First-principles data

Li2BaPbO4 in I-42m was studied in r2SCAN, where its total magnetic moment per atom equals 0.00 Bohr magnetons per atom. As2TeSe2 in R-3m was studied in r2SCAN+rVV10, where its total magnetic moment per atom equals 0.00 Bohr magnetons per atom. BaAlBO3F2 in No. 190 was studied in r2SCANh, where its total magnetic moment per atom equals 0.00 Bohr magnetons per atom. Within PBEsol, LaBaO in No. 129 is found to have a total magnetic moment per atom of 0.00 Bohr magnetons per atom. Within r2SCAN, ZrTiCo in Pnma is found to have a total magnetic moment per atom of 0.00 Bohr magnetons per atom. Ti2Ga3Al in I-4m2 was studied in r2SCAN, where its total magnetic moment per atom equals 0.00 Bohr magnetons per atom. Within r2SCAN, Mg6Cd3In in P21/m is found to have a total magnetic moment per atom of 0.00 Bohr magnetons per atom. Within r2SCAN, Sc6GeSe5 in C2/m is found to have a total magnetic moment per atom of 0.00 Bohr magnetons per atom. Within r2SCAN, SnGaAg5 in No. 15 is found to have a total magnetic moment per atom of 0.00 Bohr magnetons per atom. Within HSE06, LuAgRb2F6 in No. 87 is found to have a total magnetic moment per atom of 0.00 Bohr magnetons per atom. Within r2SCAN, Mg2Rh4GaGe in P4/mmm is found to have a total magnetic moment per atom of 0.00 Bohr magnetons per atom. CuHgTeI in Pmma was studied in r2SCAN, where its total magnetic moment per atom equals 0.00 Bohr magnetons per atom. Within r2SCAN, Mn3Ru in Cmcm is found to have a total magnetic moment per atom of 0.97 Bohr magnetons per atom. Pt5La in No. 191 was studied in r2SCAN, where its total magnetic moment per atom equals 0.00 Bohr magnetons per atom. CaCu5-type Ni5La in No. 191 was studied in r2SCAN, where its total magnetic moment per atom equals 0.30 Bohr magnetons per atom. DyTl2Cl5 in No. 62 was studied in r2SCAN+rVV10 (remark: 4f moments left out), where its total magnetic moment per atom equals 0.00 Bohr magnetons per atom. Within r2SCAN, AlCu6Ge in No. 25 is found to have a total magnetic moment per atom of 0.00 Bohr magnetons per atom. Within r2SCAN+rVV10, Be2ZnHgSe4 in No. 121 is found to have a total magnetic moment per atom of 0.00 Bohr magnetons per atom. FeMgLa2O6 in No. 12 was studied in r2SCAN, where its total magnetic moment per atom equals 0.00 Bohr magnetons per atom. CuTa2 in No. 140 was studied in r2SCAN, where its total magnetic moment per atom equals 0.00 Bohr magnetons per atom. Within r2SCAN, Pb2P3O10 in No. 8 is found to have a total magnetic moment per atom of 0.00 Bohr magnetons per atom. Measurements on Mn2CoGe (F-43m) find a saturation moment per atom of 0.7475 μB (polycrystal, 5 K, SQUID). Mn2CoGe in Imm2 was studied in r2SCAN, where its total magnetic moment per atom equals 0.00 Bohr magnetons per atom. Within r2SCAN+U, V2MgO4 in No. 88 is found to have a total magnetic moment per atom of 0.00 Bohr magnetons per atom. Within r2SCAN, CdBa2S3 in No. 62 is found to have a total magnetic moment per atom of 0.00 Bohr magnetons per atom. MoCaBa2O6 in No. 87 was studied in r2SCAN, where its total magnetic moment per atom equals 0.00 Bohr magnetons per atom. PbHgLi2 in No. 225 was studied in r2SCAN+rVV10, where its total magnetic moment per atom equals 0.00 Bohr magnetons per atom. Within r2SCAN, Sr4Al6MoO16 in I-4m2 is found to have a total magnetic moment per atom of 0.00 Bohr magnetons per atom. Mg3ZnTe4 in P-43m was studied in r2SCAN0, where its total magnetic moment per atom equals 0.00 Bohr magnetons per atom. Within HSE06, famatinite-type In0.25Ga0.75N is found to have a total magnetic moment per atom of 0.00 Bohr magnetons per atom. CrAl6Ca4O16 in No. 82 was studied in r2SCAN, where its total magnetic moment per atom equals 0.00 Bohr magnetons per atom. Within r2SCAN, MoSc6O12 in No. 148 is found to have a total magnetic moment per atom of 0.00 Bohr magnetons per atom. Within r2SCAN+rVV10, Ba3Sn2 in P4/mbm (remark: the magnetic order is undecided) is found to have a total magnetic moment per atom of 0.09 Bohr magnetons per atom.